Simulation summary

[GGA-PBE] Cu2NI (space group No. 115): density = 5.537 g/cm3, average nearest-neighbor distance ⟨dNN⟩ = 2.151 Å, lattice parameter along the a axis = 3.681 Å, lattice parameter c = 5.932 Å, mean distance between the iodine site and the 4 closest atoms = 3.070 Å
[r²SCAN+rVV10] Li4VCO6 (space group C2): maximum local spin moment = 0.709 Bohr magnetons
[DFT-LDA] Pb2ZrNbO6 (space group No. 123), at 4 GPa: average volume per atom = 13.2 Å³/atom
[GGA-PBE] CaZrBi2 (space group No. 166): electronic DOS in a window of about ±0.2 eV centered on the Fermi energy = 0.280 states/eV per atom, average vF = 5.438 10⁵ m/s
[GGA-PBE] Al6PAs3Sb2 (space group No. 8), at 8 GPa: lattice parameter along the a axis = 17.34 Å, b lattice parameter = 4.005 Å, lattice parameter c = 8.034 Å, density = 4.043 g/cm3, average nearest-neighbor distance ⟨dNN⟩ = 2.408 Å, minimum first-shell coordination distance d_min of Sb = 2.559 Å
[GGA-PBEsol] Mn3Co3Ga2N2 (space group No. 47), -2% biaxial strain in the (100) plane: longest Co–X distance (X = first-shell neighbor) = 1.822 Å, out-of-plane strain normal to (100) = 1.169 %
[HSE] LaLuO3 (space group No. 156), +1.6% biaxial strain in the (0001) plane: calculated VBM–CBM gap = 5.69 eV [experimental value: LaLuO3 (Pnma): optical gap = 5.6 eV (at an unstated temperature, on a single crystal)]
[GW (G0W0@PBE)] AlBN2 (space group No. 156), -3% uniaxial strain along [11-20], other dimensions held: calculated VBM–CBM gap = 5.28 eV
[GGA-PBEsol] PtGeSeTe (space group No. 123): enthalpy of formation = -0.14 eV atom⁻¹
[GGA-PBEsol] rhombohedral KNbO3: density = 4.668 g/cm3, average nearest-neighbor distance ⟨dNN⟩ = 2.070 Å, lattice parameter along the a axis = 5.653 Å, lattice parameter c = 6.942 Å, minimum distance from Nb to any other atom = 1.900 Å [experimental value: KNbO3 (orthorhombic, Amm2): density = 4.617 g/cm³]
[GGA-PBE] La2RuAlO6 (space group No. 87), -1.2% uniaxial strain along [001]: average transverse strain = 0.435 %
[SevenNet-0 (machine-learned potential)] Mo3Al8 (space group C2/m), -1% uniaxial strain along [010] (remark: doubtful: it relaxed to a cell whose proportions differ from the given one's by over 8%): E_strain = 0.126 meV/atom, tension-positive uniaxial stress = -0.261 GPa
[GW (G0W0@PBE)] YGaAl2N4 (space group No. 156): calculated minimum direct band gap = 3.464 eV
[DFT-LDA] β-SnSe, +1.5% biaxial strain in the (010) plane, other dimensions held: E_strain = 4.818 meV/atom, avg. in-plane stress (+ = tension) = 2.001 GPa
[r²SCAN+rVV10] CsCl-type LaAg (space group No. 221): calculated VBM–CBM gap = 0.00 eV [experimental value: band gap = 0 eV (a metal, no gap)]
[SevenNet-0 (machine-learned potential)] tetragonal perovskite BaTiO3, -4.5% uniaxial strain along [001], other dimensions held: E_strain = 8.061 meV/atom, tension-positive uniaxial stress = -4.739 GPa
[optB88-vdW] Au3CuSn4 (space group No. 12), +2% biaxial strain in the (001) plane: average volume per atom = 23.3 Å³/atom
[PET-OMAD-S (machine-learned potential)] Li2CdSiO4 (space group No. 12), +1.2% biaxial strain in the (001) plane: E_strain = 1.866 meV/atom, avg. in-plane stress (+ = tension) = 2.527 GPa
[GGA-PBEsol] HfHg2 (space group No. 227): electronic DOS in a window of about ±0.2 eV centered on the Fermi energy = 1.098 states/eV per atom
[DFT-LDA] HfSeTe (space group P3m1): c13 = 15.39 GPa, c33 = 57.49 GPa, c44 = 19.15 GPa, Voigt-Reuss-Hill Poisson ratio ν_VRH = 0.215
[PBE+D3(BJ)] GaS (space group No. 160), +3.6% uniaxial strain along [0001]: mh* (harmonic average over directions) = 0.497 m0, E_strain = 2.129 meV/atom, tension-positive uniaxial stress = 0.986 GPa
[r²SCAN+D4] Cd3ZnSe4 (space group P21), +1.5% uniaxial strain along [001]: mh* (harmonic average over directions) = 0.282 m0
[GW (G0W0@PBE)] 4H-SiC (space group No. 186), at 5 GPa: calculated minimum direct band gap = 4.297 eV [experimental value: SiC (cubic, F-43m) at ambient pressure: smallest direct gap = 6.0 eV (300 K)]
[rev-vdW-DF2] NbP (space group No. 109): c44 = 104.2 GPa, Voigt-Reuss-Hill Poisson ratio ν_VRH = 0.257, vL (polycrystal) = 7.234 km/s, shear sound speed (polycrystalline) = 4.135 km/s, elastic Debye temperature θD = 543.1 K [experimental value: C44 = 109 GPa (tetragonal non-centrosymmetric, single crystal, 77 K, ultrasound pulse-echo)]
[r²SCAN] Sc3InAlN5 (space group No. 8) (remark: without LO-TO splitting): ω_max(Γ) = 661 cm-1
[PET-MAD-S 1.6 (machine-learned potential)] TiWRu2 (space group No. 123): average volume per atom = 14.6 Å³/atom
[HSE06@PBE] InGaPAs (space group No. 115), -1.2% biaxial strain in the (110) plane: calculated minimum direct band gap = 0.912 eV
[GGA-PBEsol] Sr2N (space group R-3m): lattice parameter along the a axis = 3.790 Å, lattice parameter c = 20.67 Å, density = 3.667 g/cm3, average nearest-neighbor distance ⟨dNN⟩ = 2.576 Å [experimental value: a = 3.857, c = 20.696 Å (anti-CdCl2 type, neutron powder diffraction), density = 3.547 g/cm³ (X-ray)]
[GW (G0W0@PBE)] tetragonal WO3 (space group No. 129), -4.5% biaxial strain in the (110) plane, other dimensions held: calculated VBM–CBM gap = 1.20 eV [experimental value: WO3 (P21/c): band gap = 2.7 eV (n-type)]
[r²SCAN] Au4NCl (space group I-4m2): lattice parameter along the a axis = 7.088 Å, lattice parameter c = 4.437 Å, density = 12.47 g/cm3, average nearest-neighbor distance ⟨dNN⟩ = 2.211 Å
[GGA-PBEsol] K5AgSe3 (space group No. 189), -1.5% biaxial strain in the (0001) plane: E_strain = 2.911 meV/atom, avg. in-plane stress (+ = tension) = -0.872 GPa
[RPBE] Y2S2Se (space group No. 164) (remark: doubtful: it includes the strain energy of another functional's geometry): enthalpy of formation = -1.59 eV atom⁻¹